r2SCAN+rVV10 predicts that Sr$_{2}$TiSiO$_{6}$ [Fm$\bar{3}$m] has a net moment of 0.00 μB per atom.
DFT-PBE gives Ba$_{2}$Bi [I4/mmm] a net moment of 0.00 μB per atom.
r2SCAN+rVV10 predicts that RbPrSe$_{2}$ [R$\bar{3}$m] has a volume of 32.8 Å³ per atom. In experiments on RbPrSe2 (R-3m), the volume is 32.34 Å³/atom (153 K, diffraction).
r2SCAN predicts that SnSe, doped with 10^19 cm⁻³ Na, grown at 200 °C with anion share 1 (remark: an upper limit) has a log10 of the compensating charge per cm³ of 12.
hybrid DFT (HSE06) predicts that BaNiO2 [Cmcm, no. 63] has a calculated least direct gap of 2.68 eV.
r2SCAN+U ΔSCF, scaled to measurement gives K$_{2}$NaAlO$_{3}$ [C2/m] an estimated energy of Eu²⁺'s lowest 4f-5d absorption of 2.20 eV.
DFT (r2SCAN) predicts that gadolinium oxychloride [P$\bar{6}$m2] (face: (0 0 1)) has a mean surface energy of the equilibrium shape of 0.55 J/m², a share of the equilibrium shape on its main form of face of 43 %, a flatness of the equilibrium shape of 2.5, an elongation of the equilibrium shape of 1, a sphericity of the equilibrium shape of 0.82 and a formation energy of a 5 nm particle of -3.062 eV per atom.
hybrid DFT (HSE06) gives RbCdAs [P6$_{3}$/mmc] a calculated band gap of 0.41 eV.